Simulation summary

Compound	Space group	Case	Functional	Calculated bandgap [eV]	experimental value
Lu2CH2	I-4m2	-	mBJ	1.39	-
potassium (K)	R-3m, rhombohedral	-	r²SCAN	0.00	K (phase not stated): band gap = 0 eV (a metal, no gap)
TiSnSe$_{4}$	Imma, orthorhombic	-	MS2	0.00	-
Sb$_{7}$GaAs$_{8}$	Pm, monoclinic	-	HSE06	0.00	-
bismuth telluride (Bi$_{2}$Te$_{3}$)	R-3m, rhombohedral	-	revPBE	0.30	band gap = 0.14 eV (rhombohedral)
Cu$_{3}$TaAs$_{2}$I$_{2}$	Cmm2, orthorhombic	-	GGA-PBE	0.46	-
příbramite (copper antimony diselenide)	Pnma, orthorhombic	-1% biaxial strain in the (010) plane	HSE06+D3(BJ)	1.26	unstrained CuSbSe2 (Pnma): band gap = 1.09 eV (approximate value)
ordered InGa$_{0.5}$Al$_{0.5}$O$_{3}$	R3, rhombohedral	+1.2% biaxial strain in the (0001) plane	HSE06@PBE	3.51	-
chalcopyrite magnesium silicon nitride	-	-	GGA-PBE	3.47	MgSiN2 (Pna21): band gap = 5.6 eV (X-ray emission and absorption)
cubic barium zirconate	Pm-3m, cubic	+2.4% biaxial strain in the (110) plane, other dimensions held	PBE0@PBE	5.46	unstrained BaZrO3 (cubic perovskite, Pm-3m): band gap = 5.3 eV
rhombohedral tungsten disulfide	-	+3.6% shear strain between [1-100] and [0001]	GW (G0W0 from PBEsol)	1.35	unstrained WS2 (3R, R3m): optical gap = 2.07 eV
beryllium bromide (BeBr$_{2}$)	P3$_{1}$21, trigonal	-	HSE06@PBE	6.22	-
ordered Hf$_{0.5}$Zr$_{0.5}$O$_{2}$	I4$_{1}$/a, tetragonal	-	optB88-vdW	4.26	-
ordered Ba$_{0.5}$Sr$_{0.5}$TiO$_{3}$	R3m, rhombohedral	+2% biaxial strain in the (0001) plane, other dimensions held	HSEsol	3.71	Ba0.5Sr0.5TiO3 (alloy, Pm-3m): optical gap = 3.05 eV (film, spin-coated at 5500 rpm on Si(100), annealed 850 C, reflectance Tauc plot)
V$_{2}$NbMoO$_{8}$	Cmmm, orthorhombic	-	LDA	0.00	-
TiNbAlC	P-6m2, hexagonal	-1% biaxial strain in the (0001) plane	optB88-vdW	0.00	-
Cs2TlGaCl6	Fm-3m	-	AM05	2.15	-
Cd$_{2}$Pb$_{3}$Se$_{2}$Te$_{3}$	Cm, monoclinic	on the lattice of Cd2Hg3Se2Te3	r²SCAN	0.71	-
Pt$_{3}$Ta$_{2}$Se$_{8}$	Pbam, orthorhombic	-3% biaxial strain in the (001) plane, other dimensions held	GGA-PBE	0.60	-
GeSi5C2	R3m	+1% biaxial strain in the (0001) plane	LDA	0.00	-
ordered Sc$_{0.25}$Al$_{0.75}$N	Pm-3m, cubic	-	LDA	1.95	-
W2O3S3	Cmm2	at 4 GPa	LDA	0.00	-
Ge3Si	R3m	-	r²SCAN	0.63	-
ordered Sn$_{0.1}$Ge$_{0.9}$	R3m, rhombohedral	-3.6% uniaxial strain along [1-100], other dimensions held	GFN1-xTB (tight binding)	0.00	Sn0.1Ge0.9 (alloy, Fd-3m): smallest direct gap = 0.53 eV (film, 59 nm, 82 K, photovoltage spectroscopy)